DFT results

At the HSE06 level, half-Heusler SnPtZr shows a calculated smallest direct gap of 2.193 eV. At the HSE06@PBE level, Y2GeSiO7 in Cm shows a calculated smallest direct gap of 6.341 eV. At the rSCAN level, rutile HfO2 in P42/mnm (+0.8% biaxial strain in the (001) plane) shows a calculated smallest direct gap of 4.465 eV. In the lab, unstrained HfO2 (phase not stated) shows a smallest direct gap of 5.9 eV. At the PW91 level, Sn2Pd2TiZr in P-4m2 (at p = 4 GPa) shows a calculated smallest direct gap of 0.521 eV. According to PBE0, ordered Sc0.75In0.25N in R-3m has a calculated smallest direct gap of 3.577 eV. At the r2SCAN+D3(BJ) level, wurtzite magnesium telluride in P6_3mc ((0001)-plane biaxial strain: +1.2%) shows a calculated smallest direct gap of 3.099 eV. Measurements on unstrained MgTe (β, wurtzite, P63mc) find a band gap of 3.49 eV (direct). At the PBE+D3(BJ) level, w-boron nitride in P6_3mc (uniaxially strained by +2% along [0001]) shows a calculated smallest direct gap of 7.852 eV. In the lab, BN (hexagonal (layered), P63/mmc) shows a smallest direct gap of 6.42 eV (film, 300 K, photocurrent excitation spectroscopy). According to PBE+D3(BJ), AlB5N6 in R32 ((0001)-plane biaxial strain: -2%) has a calculated smallest direct gap of 3.925 eV. At the HSE06@PBE level, La2YTaO7 in Cmmm shows a calculated smallest direct gap of 4.969 eV. At the r2SCAN level, ordered Ca0.5Sr0.5O2 in I422 (constrained to the BaSrO4 lattice) shows a calculated smallest direct gap of 3.222 eV. At the r2SCAN level, 2H-silver aluminum oxide shows a calculated smallest direct gap of 3.017 eV. According to GW (G0W0@PBE), cubic cadmium(II) sulfide in F-43m has a calculated smallest direct gap of 2.173 eV. As measured, it has a band gap of 2.42 eV (sphalerite, 298 K).